Calculated properties

## BaGaSi [P4/nmm]
r2SCAN results
a: 4.651 Å
c lattice constant: 7.717 Å
D_calc: 4.677 g/cm^3
mean nearest-neighbor separation: 2.887 Å
mean interatomic distance between silicon and its 4 nearest neighbouring atoms: 2.679 Å

## IrRh2Zn [I-4m2]
r2SCAN results
a: 3.810 Å
c lattice constant: 7.557 Å
D_calc: 14.03 g/cm^3
mean nearest-neighbor separation: 2.683 Å

## Sn3GeSe8 [P2/m]
rVV10 results
a: 6.736 Å
b: 3.892 Å
c lattice constant: 11.93 Å
D_calc: 5.628 g/cm^3
mean nearest-neighbor separation: 2.733 Å
β (conventional cell): 90.13 °

## HfTa3C2N2 [P3m1]
r2SCAN results
a: 3.082 Å
c lattice constant: 11.26 Å
D_calc: 13.87 g/cm^3
mean nearest-neighbor separation: 2.255 Å

## cobalt distannide [I4/mcm]
r2SCAN results
a: 6.312 Å
c lattice constant: 5.425 Å
D_calc: 9.106 g/cm^3
mean nearest-neighbor separation: 2.714 Å
shortest bond length from Co to its first coordination sphere: 2.712 Å
distance from cobalt to the furthest atom in its first coordination sphere: 2.715 Å
lab value: a = 6.362 Å (295 K, X-ray diffraction)

## Ta3Te2 [I4/mmm]
r2SCAN+D3(BJ) results
a: 3.471 Å
c lattice constant: 18.38 Å
D_calc: 11.97 g/cm^3
mean nearest-neighbor separation: 2.875 Å
mean interatomic distance between tellurium and its 5 nearest neighbouring atoms: 2.910 Å

## xenon(II) fluoride [I4/mmm]
HSE06+D3 results
a: 4.395 Å
c lattice constant: 7.154 Å
D_calc: 4.068 g/cm^3
mean nearest-neighbor separation: 1.995 Å
shortest bond length from F to its first coordination sphere: 1.995 Å
distance from fluorine to the furthest atom in its first coordination sphere: 1.995 Å
lab value: a = 4.315, c = 6.995 Å (body-centered tetragonal), density 4.32 g/cm³ (tetragonal, single crystal, from unit cell, X-ray and neutron diffraction)

## MgPb3SnS5 [R3m]
r2SCAN results
a: 4.080 Å
c lattice constant: 50.81 Å
D_calc: 6.290 g/cm^3
mean nearest-neighbor separation: 2.867 Å

## yttrium vanadate [I4_1/amd]
r2SCAN results
a: 7.128 Å
c lattice constant: 6.285 Å
D_calc: 4.240 g/cm^3
mean nearest-neighbor separation: 1.806 Å
shortest bond length from Y to its first coordination sphere: 2.303 Å
distance from yttrium to the furthest atom in its first coordination sphere: 2.435 Å
lab value: a = 7.118, c = 6.289 Å (zircon, 293 K, diffraction), density 4.25 g/cm³ (zircon, calculated from X-ray cell)

## Ba2HFBr2 [P-4m2]
r2SCAN results
a: 4.540 Å
c lattice constant: 7.404 Å
D_calc: 4.946 g/cm^3
mean nearest-neighbor separation: 2.919 Å

## Ti4CSb2N [P-3m1]
r2SCAN results
a: 3.251 Å
c lattice constant: 12.86 Å
D_calc: 6.504 g/cm^3
mean nearest-neighbor separation: 2.326 Å

## antiperovskite La3InO [Pm-3m], 1 GPa
r2SCAN results
a: 5.063 Å
D_calc: 7.007 g/cm^3
mean nearest-neighbor separation: 2.741 Å
shortest bond length from O to its first coordination sphere: 2.531 Å
distance from oxygen to the furthest atom in its first coordination sphere: 2.531 Å
change in cell volume: -1.361 %
lab value: La3InO (Pm-3m) at ambient pressure: a = 5.19 Å (powder)

## Zn2HfO4 [C2/m], (010) plane strained biaxially by +0.5%
HSE06 results
a: 11.24 Å
b: 3.247 Å
c lattice constant: 5.210 Å
D_calc: 6.815 g/cm^3
mean nearest-neighbor separation: 1.955 Å
shortest bond length from Zn to its first coordination sphere: 1.904 Å

## Ba2AsI [R-3m]
HSE06 results
a: 4.838 Å
c lattice constant: 25.01 Å
D_calc: 4.682 g/cm^3
mean nearest-neighbor separation: 3.382 Å
mean interatomic distance between barium and its 3 nearest neighbouring atoms: 3.264 Å

## MgRh2NiC [P4/mmm], -1.6% biaxial strain in the (110) plane
r2SCAN results
a: 4.040 Å
c lattice constant: 3.703 Å
D_calc: 8.267 g/cm^3
mean nearest-neighbor separation: 2.097 Å
shortest bond length from Mg to its first coordination sphere: 2.740 Å
distance from magnesium to the furthest atom in its first coordination sphere: 2.899 Å

## Ni2Cu2Al [I4/mmm]
r2SCAN results
a: 2.795 Å
c lattice constant: 14.47 Å
D_calc: 7.971 g/cm^3
mean nearest-neighbor separation: 2.436 Å
shortest bond length from Al to its first coordination sphere: 2.433 Å
distance from aluminum to the furthest atom in its first coordination sphere: 2.433 Å

## MgInAlO4 [R3m], +1% uniaxial deformation along [0001]
r2SCAN results
a: 3.271 Å
c lattice constant: 25.36 Å
D_calc: 4.879 g/cm^3
mean nearest-neighbor separation: 1.945 Å
shortest bond length from O to its first coordination sphere: 1.864 Å
distance from oxygen to the furthest atom in its first coordination sphere: 2.181 Å

## ZrCoGe [P4/nmm]
r2SCAN results
a: 3.814 Å
c lattice constant: 6.432 Å
D_calc: 7.910 g/cm^3
mean nearest-neighbor separation: 2.525 Å

## WMo2Al [P42/mmc]
r2SCAN results
a: 4.933 Å
c lattice constant: 4.997 Å
D_calc: 11.00 g/cm^3
mean nearest-neighbor separation: 2.546 Å

## TaNbAsP [Pmm2], -2% biaxial strain in the (001) plane
r2SCAN results
a: 3.317 Å
b: 3.326 Å
c lattice constant: 11.83 Å
D_calc: 9.666 g/cm^3
mean nearest-neighbor separation: 2.544 Å
shortest bond length from Ta to its first coordination sphere: 2.515 Å

## GaAl2PAs2 [I-4m2]
PBEsol results
a: 3.966 Å
c lattice constant: 16.77 Å
D_calc: 3.835 g/cm^3
mean nearest-neighbor separation: 2.417 Å
shortest bond length from As to its first coordination sphere: 2.444 Å
distance from arsenic to the furthest atom in its first coordination sphere: 2.445 Å

## Al5As2Sb3 [R-3m]
r2SCAN results
a: 3.849 Å
c lattice constant: 49.80 Å
D_calc: 5.067 g/cm^3
mean nearest-neighbor separation: 2.723 Å
shortest bond length from Sb to its first coordination sphere: 2.827 Å
distance from antimony to the furthest atom in its first coordination sphere: 2.899 Å

## 27R-carborundum, (0001) plane strained biaxially by -1.6%
r2SCAN results
a: 3.029 Å
c lattice constant: 68.20 Å
D_calc: 3.318 g/cm^3
mean nearest-neighbor separation: 1.862 Å
shortest bond length from Si to its first coordination sphere: 1.861 Å
distance from silicon to the furthest atom in its first coordination sphere: 1.890 Å
lab value: unstrained SiC (27R, R3m): a = 3.08, c = 68 Å, density 3.21 g/cm³

## Sc2ZnO4 [R3m]
r2SCAN results
a: 3.371 Å
c lattice constant: 26.07 Å
D_calc: 4.257 g/cm^3
mean nearest-neighbor separation: 2.013 Å